Simulation summary

[r²SCAN] AlGa5N5Sb [Cm] (remark: doubtful): electronic DOS in a window of about ±0.4 eV centered on the Fermi energy = 0.102 states/eV per atom
[DFT-LDA] CoNi [R-3m]: electronic DOS in a window of about ±0.4 eV centered on the Fermi energy = 1.239 states/eV per atom, degree of spin polarisation around EF = -60.24 %, largest single-site spin moment (m_max) = 1.599 μ_B [lab value: CoNi (alloy, Fm-3m): ordered moment = 1.8 μB (for Co, neutron diffuse scattering)]
[revPBE+D3(BJ)] Sn3In5Cu3Sb [Amm2], +0.8% strain applied along the [010] axis: electronic DOS in a window of about ±0.4 eV centered on the Fermi energy = 0.406 states/eV per atom
[DFT-LDA] TaTi3Te8 [P-3m1]: electronic DOS in a window of about ±0.4 eV centered on the Fermi energy = 0.537 states/eV per atom
[AM05+U] IrRu2VO8 [Imm2], at 10 gigapascals: electronic DOS in a window of about ±0.4 eV centered on the Fermi energy = 0.482 states/eV per atom
[GGA-PBE] ZrCo6SiGe5 [P-6m2], +1.5% strain applied along the [1-100] axis: electronic DOS in a window of about ±0.4 eV centered on the Fermi energy = 0.711 states/eV per atom
[rev-vdW-DF2] NiPtTi2Si2 [Pmn21]: electronic DOS in a window of about ±0.4 eV centered on the Fermi energy = 0.477 states/eV per atom
[PBE+D3(BJ)] TiW3Se4Te4 [Pmm2]: electronic DOS in a window of about ±0.4 eV centered on the Fermi energy = 0.338 states/eV per atom